Calculated properties

When trigonal Li2SnSe3 (P-31m) is calculated with r²SCAN, the ε_elec from r2SCAN is 8.25.
When monoclinic LiCaGaN2 (P2_1/c) is calculated with r²SCAN, the atomic volume is 11.7 Å3/atom.
We ran r²SCAN on Co6BP2 (P-62m) and found that its volumetric mass density is 7.93 g/cc, its cohesive energy per atom is 4.86 eV/atom and its total DOS at the Fermi energy is 0.723 per eV per atom.
When monoclinic Pb2HfTiO6 (Cm) is calculated with HSE06, the atomic volume is 13.6 Å3/atom.
We ran r²SCAN on Ca2Y2Fe3O9 (P1) and found that its ΔH_f is -2.65 eV/atom.
When orthorhombic Mn2CoSn3 (Cmmm) is calculated with r²SCAN, the volumetric mass density is 7.54 g/cc, the cohesive energy per atom is 3.53 eV/atom and the total DOS at the Fermi energy is 0.61 per eV per atom.
We ran r²SCAN on tetragonal ScCoSn (P4_2/mmc) and found that its atomic volume is 19.5 Å3/atom.
We ran a Pourbaix diagram (r2SCAN, with tabulated energies of ions and oxides) on rhombohedral Ba2LuBiO6 (R-3) (pH: 7) and found that its Gibbs free energy relative to the stable Pourbaix phases at 1.23 V and pH 7 is 0.26 eV/atom, its dissolved plus gaseous atom fraction on an O- and H-free basis (pH = 7, E = 1.23 V) is 75 % and its volume ratio of oxygen-containing solid products to the parent phase at pH 7 and 1.23 V is 0.3.
When trigonal K2PdBr3F3 (P3m1) is calculated with r2SCAN+rVV10, the magnetic moment is 0.00 Bohr magnetons per atom.
When tetragonal Eu4H3Cl5 (P-42m) is calculated with PBE, the magnetic moment is 2.33 Bohr magnetons per atom.
We ran r2SCAN+rVV10 on monoclinic AuTeCl (P2_1/c) and found that its magnetic moment is 0.00 Bohr magnetons per atom.
When orthorhombic magnesium orthosilicate (Pmma) is calculated with DD-r2SCANH, the theoretical band-gap energy is 7.60 eV. In the lab, Mg2SiO4 (forsterite, Pnma) shows an optical gap of 7.5 eV (single crystal, onset of absorption, possibly excitonic, band gap may be higher, optical transmission).